First-principles data

MgMn8Si10O30 (P1, No. 1) by r2SCAN meta-GGA (remark: the magnetic order is undecided) => maximum atomic magnetic moment μ_max 4.18 Bohr magnetons, saturation magnetization 0.37 T, E(lowest non-FM order) − E(FM) -7 meV per magnetic atom
Co5O8 (F-43m) by r2SCAN meta-GGA => maximum atomic magnetic moment μ_max 2.64 Bohr magnetons, saturation magnetization 0.46 T, absolute DOS spin polarization at E_F 100 %, E(lowest non-FM order) − E(FM) 54 meV per magnetic atom
Ba5Cr5O14 (P-3m1) by HSE06 hybrid DFT => maximum atomic magnetic moment μ_max 2.38 Bohr magnetons, saturation magnetization 0.00 T, E(lowest non-FM order) − E(FM) -71 meV per magnetic atom [measured: ordered moment = 1.4 μB (5-layer polytype, for Cr, 5 K, neutron powder diffraction)]
Cu2NiSiO5 (C2/m, No. 12) by r²SCANh => maximum atomic magnetic moment μ_max 1.71 Bohr magnetons, saturation magnetization 0.00 T, E(lowest non-FM order) − E(FM) -2.3 meV per magnetic atom
NiO(OH) (Cm, No. 8) by r²SCAN+U+rVV10 => maximum atomic magnetic moment μ_max 1.00 Bohr magnetons, saturation magnetization 0.36 T, E(lowest non-FM order) − E(FM) 3 meV per magnetic atom
V3Fe (Fm-3m, No. 225) by r2SCAN meta-GGA => maximum atomic magnetic moment μ_max 1.73 Bohr magnetons, saturation magnetization 0.16 T, absolute DOS spin polarization at E_F 58 %
CoTeO3 (Pnma, No. 62) by HSE06 hybrid DFT => maximum atomic magnetic moment μ_max 2.63 Bohr magnetons, saturation magnetization 0.00 T, E(lowest non-FM order) − E(FM) -10 meV per magnetic atom
PbMn2F6 (P-31m, No. 162) by r2SCAN meta-GGA => maximum atomic magnetic moment μ_max 4.24 Bohr magnetons, saturation magnetization 0.00 T, E(lowest non-FM order) − E(FM) -1 meV per magnetic atom
Ba(O2)2 (C2/c, No. 15) by r2SCAN meta-GGA (remark: the magnetic order is undecided) => maximum atomic magnetic moment μ_max 0.42 Bohr magnetons, saturation magnetization 0.32 T, E(lowest non-FM order) − E(FM) 3 meV per magnetic atom
GdNiO3 (Pnma) by r2SCAN meta-GGA (remark: the magnetic order is undecided) => maximum atomic magnetic moment μ_max 6.86 Bohr magnetons, saturation magnetization 1.74 T, absolute DOS spin polarization at E_F 100 %, E(lowest non-FM order) − E(FM) 1 meV per magnetic atom [measured: saturation moment per atom = 1.5 μB (powder, in a saturating field, 2 K, magnetization to 14 T)]
NaFeO2 (Pna21, No. 33) by HSE06 hybrid DFT => maximum atomic magnetic moment μ_max 3.74 Bohr magnetons, saturation magnetization 0.00 T, E(lowest non-FM order) − E(FM) -282 meV per magnetic atom [measured: ordered moment = 4.2 μB (β, for Fe, 290 K); NaFeO2 (R-3m): saturation moment per atom = 1.25 μB (in a saturating field, pulsed-field magnetization to 25 T)]
SrLaMnSbO6 (Pc, No. 7) by r2SCAN meta-GGA => maximum atomic magnetic moment μ_max 4.14 Bohr magnetons, saturation magnetization 0.00 T, E(lowest non-FM order) − E(FM) -24 meV per magnetic atom
double perovskite NaLa2OsO6 by r2SCAN meta-GGA => maximum atomic magnetic moment μ_max 1.37 Bohr magnetons, saturation magnetization 0.00 T, E(lowest non-FM order) − E(FM) -11 meV per magnetic atom
ScCr(BO3)2 (R-3, No. 148) by HSE06 hybrid DFT (remark: the magnetic order is undecided) => maximum atomic magnetic moment μ_max 2.50 Bohr magnetons, saturation magnetization 0.38 T, E(lowest non-FM order) − E(FM) 0.0 meV per magnetic atom
BaCoO2 (P3121, No. 152) by r2SCAN meta-GGA => maximum atomic magnetic moment μ_max 2.22 Bohr magnetons, saturation magnetization 0.00 T, E(lowest non-FM order) − E(FM) -125 meV per magnetic atom
CuCrS2 (R3m) by r2SCAN meta-GGA => maximum atomic magnetic moment μ_max 2.75 Bohr magnetons, saturation magnetization 0.00 T, E(lowest non-FM order) − E(FM) -4 meV per magnetic atom [measured: ordered moment = 2.37 μB (for Cr, by neutron diffraction)]
rhombohedral PrNiO3 by r2SCAN meta-GGA (remark: 4f moments left out) => maximum atomic magnetic moment μ_max 0.98 Bohr magnetons, saturation magnetization 0.21 T, absolute DOS spin polarization at E_F 100 %, E(lowest non-FM order) − E(FM) 14 meV per magnetic atom
Cr3Si-type Ti3Hg by r2SCAN meta-GGA => maximum atomic magnetic moment μ_max 0.38 Bohr magnetons, saturation magnetization 0.00 T, absolute DOS spin polarization at E_F 0.00 %, E(lowest non-FM order) − E(FM) -5 meV per magnetic atom
Al2VO5 (C2/c, No. 15) by r²SCANh => maximum atomic magnetic moment μ_max 0.79 Bohr magnetons, saturation magnetization 0.00 T, E(lowest non-FM order) − E(FM) -2 meV per magnetic atom
Mn5Fe (Cmmm, No. 65) by r2SCAN meta-GGA => maximum atomic magnetic moment μ_max 3.53 Bohr magnetons, saturation magnetization 0.00 T, absolute DOS spin polarization at E_F 0.00 %, E(lowest non-FM order) − E(FM) -181 meV per magnetic atom
Co5Al6 (P-3m1) by r2SCAN meta-GGA => maximum atomic magnetic moment μ_max 0.71 Bohr magnetons, saturation magnetization 0.00 T, absolute DOS spin polarization at E_F 0.00 %, E(lowest non-FM order) − E(FM) -6 meV per magnetic atom
Cs2AgMnCl6 (I4/mmm, No. 139) by HSE06 hybrid DFT (remark: the magnetic order is undecided) => maximum atomic magnetic moment μ_max 4.26 Bohr magnetons, saturation magnetization 0.00 T
CuMn2(PO4)3 (P-1, No. 2) by r²SCAN+U (remark: the magnetic order is undecided) => maximum atomic magnetic moment μ_max 3.30 Bohr magnetons, saturation magnetization 0.34 T, E(lowest non-FM order) − E(FM) -4 meV per magnetic atom
Ba2La2Co4O11 (Pmmm, No. 47) by r²SCAN+U => maximum atomic magnetic moment μ_max 2.60 Bohr magnetons, saturation magnetization 0.00 T, absolute DOS spin polarization at E_F 0.00 %